crystal, symmetry, case, functional, remark, result, measured
Li2IrOsO6, "R-3, No. 148", -1% biaxial strain parallel to (0001), PBE, -, lattice parameter a 5.077 Å; unit-cell parameter c 13.39 Å; ρ 8.204 g/cc; ⟨d_NN⟩ 1.911 Å; minimum first-shell distance around Os 1.933 Å; d_max from Os to its first coordination shell 1.933 Å, -
gamma-Li3PS4, -, -, r²SCAN, -, formation energy -1.10 eV/atom, -
Ga4AsBi3, "Amm2, No. 38", -, SevenNet-l3i5 (machine-learned potential), -, formation energy -0.02 eV/atom, -
CaOsO2Se, "P4/mmm, No. 123", under 3 GPa pressure, PBE, -, cell volume per atom 16.4 A^3/atom, -
CoPd2Si6, "Immm, No. 71", -, PBE, -, cell volume per atom 15.1 A^3/atom, -
KCr3O8, "C2/m, No. 12", uniaxially strained by +2% along [001], PBE, -, largest atomic spin magnetic moment 2.664 Bohr magnetons, -
MnGe3Se3Te, "P4/mmm, No. 123", -, PBEsol, not the ground state, largest atomic spin magnetic moment 4.171 Bohr magnetons, -
GaAl2N3, P63mc, -, PW91, -, computed electronic band gap 3.09 eV, "GaAl2N3 (alloy, P63mc): band gap 4.87 eV (film, optical transmittance and reflectance)"
Mo3Cr3Ga2, "R32, No. 155", -, LDA (VWN), -, DOS within ~0.2 eV of E_F 0.628 states/eV per atom, -
W3Mo3Co7, "R3m, No. 160", with the lattice vectors of Nb3Mo3Co7, PBEsol, -, DOS within ~0.4 eV of E_F 1.137 states/eV per atom; spin polarisation in the vicinity of the Fermi level -4.27 %; largest atomic spin magnetic moment 0.865 Bohr magnetons, -
layered hexagonal AlN, -, -, PBEsol, -, Hill shear modulus 123.8 GPa; VRH-averaged elastic modulus E 311.7 GPa; ΔE relative to the WZ phase 91.58 meV per atom; VRH Poisson's ratio 0.258; aggregate compressional wave velocity V_P 10.44 km s⁻¹, "AlN (P63mc): shear modulus 131 GPa (ceramic, average over several tests, plate impact tests), Poisson's ratio 0.25 (ceramic, 298 K), longitudinal speed of sound 10400 m/s (single crystal, thickness extensional mode); AlN (phase not stated): Young's modulus 320 GPa (ceramic, density 3.0 g/cm3)"
TaRuCN, "P4/mmm, No. 123", -, PET-MAD-S 1.6 (machine-learned potential), -, second-order elastic constant C44 25.59 GPa; VRH Poisson's ratio 0.396, -
MoSnS4, -, "ultrathin sheet, with the lattice vectors of VSnS4", PBE, -, workfunction 5.70 eV, -
C15 TiCo2, Fd-3m, -1.5% uniaxial strain along [001], optB88-vdW, doubtful: it includes the strain energy of another functional's geometry, ΔE vs. the undeformed cell 3.966 meV per atom, -
Ruddlesden-Popper Ba2PbO4, -, -, PET-OMat-S (machine-learned potential), -, lowest zone-center optical phonon frequency (negative if imaginary) 59.41 cm⁻¹, -
ZrWC, "P3m1, No. 156", -, PBEsol, -, second-order elastic constant C13 136.6 GPa; second-order elastic constant C33 423.7 GPa; second-order elastic constant C44 55.74 GPa; VRH Poisson's ratio 0.367; aggregate compressional wave velocity V_P 5.337 km s⁻¹; transverse acoustic velocity v_T in polycrystalline form 2.445 km s⁻¹, -